Calculated properties

Q: What does GFN1-xTB (tight binding) give for 2H-Ge ([112̄0] axis strained uniaxially by +3%) (remark: without LO-TO splitting)?
A: The highest-frequency Γ mode without LO–TO splitting is 227 cm⁻¹.
In the lab, unstrained Ge (4-layer polytype, P63/mmc) shows a highest zone-centre phonon of 299 cm⁻¹ (powder, Raman).

Q: What does RPBE give for Ba₂AlTaO₆ in No. 123 (+2% biaxial (001) strain at constant perpendicular cell length) (remark: doubtful)?
A: The CBM effective mass is 0.45 mₑ.

Task: estimate the DFT-PBEsol result for Li₂AuSb in No. 216 ([111] axis strained uniaxially by +1.6%).
Answer: calculated bandgap energy 0.00 eV

Q: What does DFT-PBEsol give for Pb2ZrHfO6 in P4/mmm?
A: The calculated bandgap energy is 2.37 eV.

Task: estimate the PET-MAD-S 1.6 (machine-learned potential) result for TaWMoP₃ in No. 8 (biaxially strained by -2% in the (100) plane).
Answer: volume per atom 14.5 Å³/atom

Q: What does DFT-PBEsol give for ordered Sc₀.₅In₀.₅N in No. 166 ([0001] axis strained uniaxially by -1.5%)?
A: The lattice parameter a is 3.259 angstrom, the unit-cell parameter c is 15.32 angstrom, the density ρ is 6.640 g/cm^3, the mean nearest-neighbour (NN) spacing is 2.255 angstrom, the minimum first-shell distance around Sc is 2.236 angstrom and the maximum distance from Sc to its first-shell neighbors is 2.236 angstrom.

Task: estimate the DFT-PBEsol result for Zr₂FeSe₂S₂ in No. 8.
Answer: maximum site-projected spin moment 2.154 μB

Q: What does LAK give for YHf₂Zr in No. 187?
A: The volume per atom is 26.0 Å³/atom.

Q: What does DFT-r2SCAN give for Ag₃Sn in No. 139?
A: The lowest zone-centre optic mode frequency (negative when imaginary) is 81.43 cm⁻¹.

Task: estimate the PET-MAD-S 1.6 (machine-learned potential) result for 2H-SiC in No. 186 (input structure: wurtzite (B4)).
Answer: energy per atom referenced to the Cm structure -284.7 meV/atom

Task: estimate the DFT-r2SCAN result for CrNiB₈ in No. 12 (remark: doubtful: it includes the strain energy of another functional's geometry).
Answer: ΔEf 0.02 eV/atom

Task: estimate the DFT-PBEsol result for CoTiNi₂Ge₄ in No. 6 (biaxially strained by +2% in the (100) plane).
Answer: electronic density of states near the Fermi level (within about 0.2 eV) 0.540 states/eV per atom, strain energy 2.730 meV/atom and average in-plane stress (σxx + σyy)/2 (tensile > 0) 1.568 GPa

Q: What does EAM (force field) give for PtNiCu₂ in No. 160?
A: The volume per atom is 12.2 Å³/atom.

Task: estimate the GFN1-xTB (tight binding) result for In₆P₅As in No. 21 (biaxially strained by -2.4% in the (001) plane) (remark: without LO-TO splitting).
Answer: highest-frequency Γ mode without LO–TO splitting 356 cm⁻¹

Q: What does Stillinger-Weber (force field) give for ordered CdS₀.₅Se₀.₅ in No. 26?
A: The configurational energy (Cm ordering taken as zero) is -2.083 meV/atom.

Q: What does DFT-PBEsol give for Zr2Ti2Pt3Si5 in C2?
A: The calculated bandgap energy is 0.00 eV.

Task: estimate the PET-OMat-S (machine-learned potential) result for Ru₄Pt in No. 164 (biaxially strained by -1% in the (0001) plane).
Answer: strain energy 5.347 meV/atom and average in-plane stress (σxx + σyy)/2 (tensile > 0) -6.166 GPa

Q: What does RPBE give for Ga2AlPAs2 in Imm2?
A: The calculated bandgap energy is 0.97 eV.

Task: estimate the GFN1-xTB (tight binding) result for ordered In₀.₇₅Al₀.₂₅N in No. 6 (biaxially strained by -1.5% in the (100) plane).
Answer: volume per atom 15.7 Å³/atom

Task: estimate the DFT-PBEsol result for Ca₂AlTaO₆ in No. 123.
Answer: volume per atom 11.5 Å³/atom

Q: What does TPSS give for HfZrN2 in P-6m2?
A: The calculated bandgap energy is 0.00 eV.

Q: What does DFT (LDA) give for ordered CsI₀.₅Br₀.₅ in No. 123?
A: The calculated lowest direct bandgap is 3.366 eV.

Task: estimate the PET-OMAD-S (machine-learned potential) result for Ti₆CN₅ in No. 12.
Answer: Hill shear modulus 178.9 GPa, VRH-averaged elastic modulus E 443.2 GPa, Poisson's ratio from the Hill-averaged bulk and shear moduli 0.239, polycrystalline longitudinal sound velocity 9.780 km s⁻¹, polycrystalline transverse sound velocity 5.728 km s⁻¹ and Debye characteristic temperature from elastic data 896.8 K

Task: estimate the DFT-PBEsol result for Ti₄Co₇Ge₆ in No. 229 ([111] axis strained uniaxially by +1%).
Answer: strain energy 1.182 meV/atom and uniaxial stress (tension positive) 2.989 GPa

Task: estimate the revPBE result for cubic SrTiO3 in Pm-3m (at 2 GPa) (remark: doubtful).
Answer: harmonic average of the effective mass of holes over crystal directions 1.204 mₑ

Task: estimate the SevenNet-0 (machine-learned potential) result for HgRuPBi in No. 160 (remark: without LO-TO splitting).
Answer: highest-frequency Γ mode without LO–TO splitting 303 cm⁻¹

Q: What does DFT-PBEsol give for GaPN2O in Cm (-3% biaxial strain in the (001) plane)?
A: The strain energy is 23.43 meV/atom and the average in-plane stress (σxx + σyy)/2 (tensile > 0) is -10.46 GPa.

Task: estimate the DFT-PBE result for ordered Sn₀.₅Si₀.₅O₂ in No. 5.
Answer: minimum first-shell distance around Si 1.626 angstrom and maximum distance from Si to its first-shell neighbors 1.633 angstrom

Task: estimate the DFT-PBE result for CrFeAs₂ in No. 26.
Answer: net spin moment 0.55 Bohr magnetons per atom

Q: What does PW91 give for NiWO4 in P2/c (+1.5% biaxial strain in the (001) plane)?
A: The net spin moment is 0.33 Bohr magnetons per atom.

Task: estimate the DFT-PBE result for KLiTa₂O₆ in No. 25.
Answer: static dielectric constant 50.5

Task: estimate the DFT-r2SCAN result for TaW₄GeSi₉ in No. 107.
Answer: electronic density of states near the Fermi level (within about 0.4 eV) 0.172 states/eV per atom